First-principles data

crystal  symmetry  system  functional  remark  result  experiment
Sn₂In₂AuSb  R3m  -  PBEsol  -  N(E) within ~0.2 eV of EF 0.415 states/eV per atom  -
Ga3AlO6  Cm  -  SevenNet-0 (machine-learned potential)  -  formation energy from the elements -2.17 eV per atom  -
Ge₃Si₅  Cm  ε_[100] = +1.5%, uniaxial  PBEsol  without LO-TO splitting  highest-frequency Γ mode without LO–TO splitting 485 cm^-1  -
cubic Laves phase Mn₂Zr  -  -  PBEsol  -  V/N 13.8 Å3/atom  -
Al₂PAs  R3m  -  PBE+D3  -  electron effective mass m* 0.33 m0  -
MnBi (manganese bismuth)  P6₃/mmc  at 6 GPa  PBEsol  -  maximum site-projected spin moment 3.080 μB  MnBi (low-temperature phase, NiAs type, P63/mmc) at ambient pressure: ordered moment = 4 μB (for Mn, 10 K, neutron diffraction)
NaCrP2S7  C2  +2.4% biaxial strain in the (001) plane, other dimensions held  PBE0  -  maximum site-projected spin moment 3.023 μB  -
rhombohedral antimony  -  ε_[0001] = -1.2%, uniaxial  PBE  -  V/N 31.3 Å3/atom  unstrained Sb (R-3m): volume = 29.99 Å³/atom (78 K, diffraction)
Sb₆SSe₄Te₄  -  nanosheet  WC  -  calculated VBM–CBM gap 0.58 eV  -
Mo₃WTe₈  Pmm2  ε_[001] = +2%, uniaxial  rev-vdW-DF2  doubtful  harmonic mean of the directional hole effective masses 1.401 m0  -
Ta₂O₅ (tantala)  Pmm2  +3% strain along the [010] axis, no transverse cell relaxation  optB88-vdW  -  electron effective mass m* 0.57 m0  -
HfCuLi₂NaSe₄  P4̄2m  -  PET-OMat-S (machine-learned potential)  -  VRH shear modulus G 7.29 GPa; Young's modulus (Voigt–Reuss–Hill average) 19.92 GPa; single-crystal elastic constant C11 42.56 GPa; single-crystal elastic constant C12 12.99 GPa; single-crystal elastic constant C13 15.13 GPa; single-crystal elastic constant C33 53.01 GPa  -